{"compound": "ordered PbS₀.₅Se₀.₅", "space_group": "P3m1", "method": "MS2", "remark": "doubtful: it includes the strain energy of another functional's geometry", "E_form [eV/atom]": -0.4}
{"compound": "CuScOS", "space_group": "Pmm2", "method": "DFT-PBE", "average volume per atom [Å3/atom]": 15}
{"compound": "CuAl₂", "space_group": "P3̄m1", "method": "DFT-PBEsol", "a [angstrom]": 2.832, "cell parameter along the c axis [angstrom]": 6.193, "mass density [g/cm^3]": 4.536, "⟨dNN⟩ [angstrom]": 2.547, "minimum first-shell distance around Al [angstrom]": 2.547, "maximum first-shell Al–neighbour separation r_max [angstrom]": 2.832, "experiment": "CuAl2 (θ, I4/mcm): density 4.36 g/cm³"}
{"compound": "Sn₂Cu₃Ni₃", "space_group": "Pmm2", "method": "DFT-PBE", "maximum first-shell Sn–neighbour separation r_max [angstrom]": 2.756}
{"compound": "RhEuBC", "space_group": "P4₁", "method": "PBE+U", "average volume per atom [Å3/atom]": 16}
{"compound": "ordered Ge₀.₂₅Si₀.₇₅O₂", "space_group": "Cmmm", "method": "DFT-PBE", "direction-averaged hole mass mh (harmonic mean) [m₀]": 1.317}
{"compound": "Ta2Zr3MoC6", "space_group": "P3m1", "method": "DFT (LDA)", "computed band gap [eV]": 0.0}
{"compound": "Ti₂ZrN₃", "space_group": "Immm", "method": "r2SCAN+rVV10", "electronic DOS g(EF) [states/eV per atom]": 0.419}
{"compound": "Lu₂CH₂", "space_group": "I4̄m2", "method": "PBE0", "computed band gap [eV]": 1.9}
{"compound": "Nb₂TaN₃", "space_group": "P6̄m2", "system": "+2.25% biaxial strain parallel to (0001)", "method": "PET-OMat-S (machine-learned potential)", "strain energy per atom [meV/atom]": 23.80, "average in-plane stress (tensile positive) [GPa]": 14.55}
{"compound": "WTiNb₂O₈", "space_group": "Cm", "system": "under an applied pressure of 3 GPa", "method": "DFT-r2SCAN", "remark": "doubtful: the cells may differ in a second way, such as a distortion that only some of them made, so their differences needn't come from the stated change", "electronic density of states near the Fermi level (within about 0.4 eV) [states/eV per atom]": 0.302}
{"compound": "TiWTa₄C₆", "space_group": "C2/m", "system": "+1.2% biaxial strain parallel to (100)", "method": "DFT-r2SCAN", "average volume per atom [Å3/atom]": 11}
{"compound": "β1-V₂H", "system": "+3% biaxial strain parallel to (001)", "method": "DFT-PBE", "a [angstrom]": 4.576, "unit-cell edge length b [angstrom]": 3.045, "cell parameter along the c axis [angstrom]": 4.347, "mass density [g/cm^3]": 5.690, "⟨dNN⟩ [angstrom]": 1.799, "minimum first-shell distance around H [angstrom]": 1.799, "experiment": "V2H (C2/m): a = 4.457, b = 3.002, c = 4.476 Å (powder, 300 K, on the paper's own axes)"}
{"compound": "Ta₃Hf₂C₅", "space_group": "C2/m", "method": "PET-MAD-S 1.6 (machine-learned potential)", "average volume per atom [Å3/atom]": 12}
{"compound": "ordered CeAlGe₀.₅Si₀.₅", "space_group": "Imm2", "system": "uniaxial strain ∥ [001]: +2%", "method": "MACE-MPA-0 (machine-learned potential)", "strain energy per atom [meV/atom]": 3.603, "uniaxial stress (tension positive) [GPa]": 2.608}
{"compound": "GeSb₂S₄", "system": "free-standing 2D crystal, biaxial strain ε∥ = -0.5%", "method": "PET-MAD-S 1.6 (machine-learned potential)", "strain energy per atom [meV/atom]": 0.262, "average in-plane stress (tensile positive) [N/m]": -0.467}